{"formula": "half-Heusler MnNiSb", "sg": "F-43m, No. 216", "xc": "optB88-vdW", "spin moment of Mn [μB]": 3.61, "spin moment of Ni [μB]": 0.28, "measured": "ordered moment = 3.79 μB (for Mn, at 15 K, by polarised neutron scattering), ordered moment = 0.19 μB (for Ni, 15 K, polarized neutron scattering)"}
{"formula": "α-MnS", "sg": "Fm-3m", "xc": "r2SCAN+rVV10", "spin moment of Mn [μB]": 4.29, "measured": "ordered moment = 4.54 μB (for Mn, at 4.2 K, by neutron diffraction)"}
{"formula": "manganese germanium diphosphide (MnGeP2)", "sg": "I-42d, No. 122", "xc": "B3LYP", "spin moment of Mn [μB]": 4.16}
{"formula": "CuAu-I-type platinum manganese", "xc": "r²SCAN", "spin moment of Mn [μB]": 4.04, "measured": "ordered moment = 4.3 μB (for Mn, atomically ordered)"}
{"formula": "jacobsite (manganese ferrite)", "xc": "PBE+D3", "remark": "D3 may have made this false", "spin moment of Mn [μB]": 3.00, "spin moment of Fe [μB]": 3.58, "measured": "ordered moment = 4.6 μB (spinel, powder, for Mn, 4.2 K, mean over tetrahedral A site, about 81% Mn, rest Fe, neutron diffraction), ordered moment = 4.6 μB (spinel, for Fe, 4.2 K, octahedral B site, neutron diffraction)"}
{"formula": "scacchite (MnCl2)", "sg": "R-3m", "xc": "MS2", "spin moment of Mn [μB]": 4.42}
{"formula": "manganese aluminate spinel", "xc": "MS2", "spin moment of Mn [μB]": 3.90, "measured": "ordered moment = 3.3 μB (spinel, for Mn, neutron diffraction)"}
{"formula": "2-MnP4", "sg": "P-1", "xc": "optB86b-vdW", "spin moment of Mn [μB]": 0.00}